DFT results

[HSE06] Ge1 Mg1 N2 (I-42d), -3.6% biaxial strain in the (110) plane: computed minimum direct energy gap = 4.204 eV; vs expt.: Ge1 Mg1 N2 (Pna21): band gap = 4.28 eV (film, optical transmittance)
[HSE06] Al1 O3 Y1 (Imma), -1% uniaxial strain along [100]: computed minimum direct energy gap = 6.007 eV
[vdW-DF2] Sr2HgI4 (R-3m): computed minimum direct energy gap = 3.308 eV
[HISS] Ge1 In2 Mg1 N4 (I-42m): computed minimum direct energy gap = 2.859 eV, hole eff. mass (directional harmonic avg.) = 0.481 mₑ
[HSE06] Ge1 S1 (Pmn2_1): computed minimum direct energy gap = 1.246 eV; vs expt.: Ge1 S1 (Pnma): smallest direct gap = 1.6 eV (single crystal, room-temperature absorption)
[HSE06] Cs1 H6 Ir1 Sr1 (F-43m), on the lattice of CsBaIrH6: computed minimum direct energy gap = 4.223 eV
[evGW0@r2SCAN] Pt1 Se4 Sn1 (Imma): computed minimum direct energy gap = 1.095 eV
[LDA] Be1 Ga2 N4 Si1 (I-42m): computed minimum direct energy gap = 3.506 eV
[HSE06] Sr2ZnTe2F2 (P-4m2): computed minimum direct energy gap = 2.703 eV
[HSE06] Mg1 S3 Zn2 (I-4m2), at 3 GPa: computed minimum direct energy gap = 3.859 eV
[M06] As2 Ba2 Sr1 (P-3m1), +1.5% biaxial strain in the (0001) plane, other dimensions held: computed minimum direct energy gap = 1.625 eV
[PBEsol] orthorhombic Cd2SnO4, -1.2% biaxial strain in the (100) plane: computed minimum direct energy gap = 0.533 eV